First-principles data

When ZnAlON in R3m is calculated with evGW0, the computed Eg is 4.61 eV.
We ran r²SCAN on a CrAlP2O2N4(010) slab in Pmc2_1 and found that its E_vac − E_VBM is 7.48 eV.
When MnNi3Mg3O8 in R-3m is calculated with r2SCAN+U (remark: without scattering by spins), the a-axis lattice thermal conductivity κ_lat at 300 K (r2SCAN+U, phonon BTE) is 12.03 W/mK, the r2SCAN+U phonon thermal conductivity in the b direction at 300 K from the Boltzmann transport equation is 12.03 W/mK, the phonon thermal conductivity in the c direction at 300 K from the BTE with r2SCAN+U force constants is 15.53 W/mK, the r2SCAN+U Boltzmann-transport lattice thermal conductivity κl along the highest-κ direction at 300 K is 15.53 W/mK and the average lattice thermal conductivity of the isotopically pure crystal at 300 K (BTE, r2SCAN+U) is 13.50 W/mK.
When PbTl3Hf8C4 in Pmm2 is calculated with r²SCAN, the r2SCAN square-wire resistivity ρ (w = 8 nm, T = 300 K) is 24.3 μΩ·cm.
When In3TlS3 in Pnnm is calculated with HSE, the computed smallest direct band-gap energy Eg,dir is 1.44 eV.
When ZrTiO4 (zirconium titanate) in I4_1/amd is calculated with r2SCAN+U, the modulus of rigidity is 54 GPa and the Young modulus is 148 GPa. Measurements on ZrTiO4 (alloy, Pbcn) find a Young's modulus of 161 GPa (impulse excitation on ceramics of several porosities).
We ran r2SCAN+rVV10 on the (011) surface of Ag3SnGe3SiP6 in Fmm2 (remark: may be polar) and found that its γ_surf is 1.04 J/m².
We ran HSE06, on the structure from r2SCAN+U on V4Nb2O9 in P-3c1 and found that its ε∞ (HSE06) is 10.00.
When MgAg3 in R-3m is calculated with r²SCAN, the computed Eg is 0.00 eV.
When the (10-14) surface of Li2Mg12ScAlO16 in R-3m is calculated with r²SCAN, the γ_surf is 1.06 J/m².
We ran perturbation theory (r2SCAN) on AlRhFeTi in F-43m (temperature: 300, bands: hse06, carriers: electrons, doping: 19) and found that its electronic dielectric constant supplied to AMSET is 35.8.
When chalcopyrite copper indium ditelluride is calculated with r²SCAN, the volume per atom is 30.3 Å3/atom. As measured, it has a volume of 29.33 Å³/atom (diffraction).
We ran r²SCAN on Sc3Zn3O in Fd-3m and found that its B0 is 111 GPa.
We ran r²SCAN on Be4ZnTe5 in I-4m2 (temperature: 300) and found that its r2SCAN Boltzmann-transport lattice thermal conductivity κl along the best-conducting direction at 300 K is 29.26 W/mK, its average lattice thermal conductivity κL at 300 K without isotope scattering (Boltzmann transport equation, r2SCAN) is 29.23 W/mK, its four-phonon contribution to the total scattering rate of heat-carrying phonons at 300 K (BTE, r2SCAN) is 10.0 %, its MFP below which phonons contribute 50% of κ_lat at 300 K (r²SCAN, BTE) is 98.3 nm, its r2SCAN phonon thermal conductivity in the a direction at 300 K from Boltzmann transport theory is 29.26 W/mK and its component of the lattice thermal conductivity tensor along b at 300 K (DFT-r2SCAN, BTE) is 29.26 W/mK.
When FeO in P42/mmc is calculated with r2SCAN+U, the total magnetic moment per atom is 0.00 μ_B/atom.
When InNb8Sb in P4/mmm is calculated with r²SCAN, the E_form is -0.08 eV/atom.
When SnAg2TeS2 in Imm2 is calculated with r2SCAN+rVV10, the density is 5.44 g/cc, the energy above the lowest-energy combination of other phases is 67 meV atom⁻¹ and the cohesive energy (E_coh) is 3.31 eV/atom.
We ran r2SCAN+rVV10 on La2Ba3Ge2Te4 in R3m and found that its total magnetic moment per atom is 0.00 μ_B/atom.
We ran phonons alone in PBEsol, at 300 K on Ni2CoSi6 in Immm and found that its 300 K mean free path of conduction electrons is 29.5 nm.
We ran phonons alone in r2SCAN, at 300 K on C14 Mg2Sr in P6_3/mmc and found that its electron MFP at 300 K (r²SCAN, incl. SOC correction if any) is 10.4 nm and its electron-phonon resistivity ρe-ph at T = 300 K is 22.71 μΩ·cm.
When FeCa6N5 in Pnma is calculated with r²SCAN, the largest site-resolved magnetic moment is 2.16 μB, the magnetization is 0.00 T and the energy change from FM to the most stable non-FM ordering is -3 meV per magnetic atom.
We ran GGA-PBEsol on PtCo7 in Fm-3m and found that its phonon-limited resistivity along the most conductive direction at 300 K is 4.04 μΩ·cm, its average current spin polarisation with electron–phonon scattering alone is 90 %, its magnitude of the mean spin polarization P of the phonon-limited conductivity is 90 % and its largest phonon-limited transport spin polarisation along any direction is 90 %.
We ran r2SCAN+rVV10 on Bi4SiTe7 in P-3m1 and found that its total magnetic moment per atom is 0.00 μ_B/atom.
When wolframite indium orthotantalate in P2/c is calculated with r²SCAN, the r²SCAN fraction of the positive part of CTE(300 K) compensated by modes with γi < 0 is 3 % and the mean linear thermal expansion coefficient at 300 K within the full quasi-harmonic approximation (r2SCAN) is 4.1 ppm/K.
We ran r²SCAN on GeMoN4 in R3m and found that its density is 6.71 g/cc, its energy above the lowest-energy combination of other phases is 254 meV atom⁻¹ and its cohesive energy (E_coh) is 4.79 eV/atom.
We ran r2SCAN+rVV10 on Al2GaSi4As3 in R3m and found that its total magnetic moment per atom is 0.00 μ_B/atom.
We ran r2SCAN+rVV10 on a Cs6SBr(22-1) slab in C2/m (remark: perhaps lowered by a distortion) and found that its γ_surf is 0.14 J/m².
When ZnSiAs2 (zinc silicon diarsenide) in P-4m2 is calculated with DD-RSH-CAM with spin-orbit coupling, the computed Eg^dir − Eg (DD-RSH-CAM) is 0.14 eV.
We ran MPB, on r2SCAN with the gap of HSE06 on SnHf2O6 in P4_2/mnm and found that its shortest wavelength with anomalous dispersion in a waveguide is 545 nm.
When W7Sn4S14Cl8 in P3 is calculated with r2SCAN+rVV10, the computed Kane energy EP of the lowest direct interband transition is 0.28 eV.
We ran r²SCAN on the (061) surface of ErNiZnSi2 in Cmmm (no spin) and found that its γ_surf is 1.23 J/m².
When GaSbTe in Pnma is calculated with r²SCAN, the B0 is 16 GPa.